Computed values

At the r2SCAN level, the titanium tungsten carbide TiWC [P3m1] (-1% equibiaxial strain in (10$\bar{1}$0)) shows a c-axis length of 4.772 Å, a ρ of 10.90 g/cm^3, a mean nearest-neighbour distance of 2.108 Å, a shortest center-to-vertex distance in the Ti coordination polyhedron of 2.101 Å, a largest Ti–ligand distance in the first coordination shell of 2.118 Å and a relative change in the (10$\bar{1}$0) interplanar spacing of 0.745 %.
According to PBEsol, GeSi5N8 [I-4] (-1% uniaxial strain along [110]) has a c-axis length of 6.589 Å, a ρ of 3.919 g/cm^3, a mean nearest-neighbour distance of 1.747 Å, a shortest center-to-vertex distance in the Ge coordination polyhedron of 1.831 Å, a largest Ge–ligand distance in the first coordination shell of 1.834 Å and an average transverse strain of 0.266 %.
At the PBEsol level, wurtzite AlAs [P6$_{3}$mc] (+3.6% equibiaxial strain in (10$\bar{1}$0)) shows a c-axis length of 6.826 Å, a ρ of 3.519 g/cm^3, a mean nearest-neighbour distance of 2.469 Å, a shortest center-to-vertex distance in the Al coordination polyhedron of 2.469 Å, a largest Al–ligand distance in the first coordination shell of 2.534 Å and a relative change in the (10$\bar{1}$0) interplanar spacing of -2.236 %. Experimentally, unstrained AlAs (cubic, F-43m) has a density of 3.76 g/cm³ (300 K).
According to PBEsol, InAl3O6 [R3] (-1.5% biaxial strain in the (11-20) plane) has a c-axis length of 13.12 Å, a ρ of 5.214 g/cm^3, a mean nearest-neighbour distance of 1.884 Å, a shortest center-to-vertex distance in the O coordination polyhedron of 1.849 Å, a largest O–ligand distance in the first coordination shell of 2.060 Å and a relative change in the (11$\bar{2}$0) interplanar spacing of 1.027 %.
At the r2SCAN level, PbSnO3 [P4mm] (remark: doubtful) shows a c-axis length of 4.124 Å.
According to PBEsol, intermetallic Be$_{3}$Ti [R$\bar{3}$m] (+1.6% uniaxial strain parallel to [11$\bar{2}$0]) has a c-axis length of 21.05 Å, a ρ of 3.073 g/cm^3, a mean nearest-neighbour distance of 2.251 Å, a shortest center-to-vertex distance in the Be coordination polyhedron of 2.129 Å, a largest Be–ligand distance in the first coordination shell of 2.274 Å and an average transverse strain of -0.318 %. Measurements on unstrained Be3Ti (NbBe3 type, R-3m) find a = 4.49, c = 21.32 Å. Measurements on unstrained Be3Ti (R-3m) find a density of 3.008 g/cm³ (X-ray density).
According to PBE, Au2O3 [Fdd2] has a c-axis length of 4.057 Å and a ρ of 10.54 g/cm^3. In experiments on it, a = 10.52, b = 12.827, c = 3.838 Å (diffraction, on the paper's own axes) and the density is 11.33 g/cm³.
At the r2SCAN level, CsLi3S2 [P-3m1] (+1% biaxial strain in the (0001) plane) (remark: doubtful) shows a c-axis length of 6.237 Å.
According to PBE, Li2TiMoO6 [R3, #146] ((11-20) plane strained biaxially by +3%) has a c-axis length of 14.18 Å, a ρ of 3.893 g/cm^3, a mean nearest-neighbour distance of 1.860 Å, a shortest center-to-vertex distance in the Mo coordination polyhedron of 1.788 Å, a largest Mo–ligand distance in the first coordination shell of 1.813 Å and a relative change in the (11$\bar{2}$0) interplanar spacing of -1.617 %.
According to PBEsol, Cs3AgO [P63/mmc] (-1% biaxial strain in the (10-10) plane) has a c-axis length of 7.003 Å, a ρ of 4.574 g/cm^3, a mean nearest-neighbour distance of 3.010 Å, a shortest center-to-vertex distance in the Cs coordination polyhedron of 2.779 Å, a largest Cs–ligand distance in the first coordination shell of 2.785 Å and a relative change in the (10$\bar{1}$0) interplanar spacing of 0.414 %.
According to r2SCAN, intermetallic W$_{7}$Ta [C2/m] (remark: doubtful: the k-mesh, or the interpolation on it, may be too coarse) has a c-axis length of 5.500 Å.
According to PBEsol, BaAlSiH [P3m1] (+1% equibiaxial strain in (10$\bar{1}$0)) has a c-axis length of 5.136 Å, a ρ of 3.874 g/cm^3, a mean nearest-neighbour distance of 2.146 Å, a shortest center-to-vertex distance in the H coordination polyhedron of 1.753 Å, a largest H–ligand distance in the first coordination shell of 1.753 Å and a relative change in the (10$\bar{1}$0) interplanar spacing of -0.514 %.
At the PBEsol level, the lithium platinum fluoride LiPtF$_{6}$ [R$\bar{3}$] (+1.5% equibiaxial strain in (0001)) shows a c-axis length of 13.38 Å, a ρ of 5.248 g/cm^3, a mean nearest-neighbour distance of 1.918 Å, a shortest center-to-vertex distance in the Pt coordination polyhedron of 1.905 Å, a largest Pt–ligand distance in the first coordination shell of 1.905 Å and a relative change in the (0001) interplanar spacing of -0.848 %. As measured, unstrained LiPtF6 (R-3) has c = 13.592 Å (single crystal, 100 K, single-crystal X-ray diffraction).
According to PBE+D3(BJ), MnI2 [P4/mmm] (remark: not the ground state; doubtful) has a c-axis length of 4.255 Å.
According to PBEsol, the strontium molybdenum iron oxide Sr$_{4}$MoFe$_{3}$O$_{12}$ [P4/mmm] (+1.5% uniaxial strain parallel to [100]) has a c-axis length of 7.623 Å, a ρ of 5.808 g/cm^3, a mean nearest-neighbour distance of 2.058 Å, a shortest center-to-vertex distance in the Mo coordination polyhedron of 1.908 Å, a largest Mo–ligand distance in the first coordination shell of 1.914 Å and an average transverse strain of -0.403 %.
According to PBEsol, intermetallic WNb$_{3}$ [P4/mmm] (+0.8% equibiaxial strain in (100)) has a c-axis length of 3.263 Å, a ρ of 11.28 g/cm^3, a mean nearest-neighbour distance of 2.789 Å, a shortest center-to-vertex distance in the W coordination polyhedron of 2.789 Å, a largest W–ligand distance in the first coordination shell of 2.825 Å and a relative change in the (100) interplanar spacing of -1.111 %.